How well do first-principles methods describe BaY2Te4 (Pnma)?

### Volume
| source | value | notes |
|---|---|---|
| HSE06 | 35.65 Å³/atom | calculated |
| r²SCAN+rVV10 | 35.34 Å³/atom | calculated |
| r²SCAN | 35.97 Å³/atom | calculated |
| HSEsol | 34.49 Å³/atom | calculated |
| experiment | 34.95 Å³/atom | diffraction |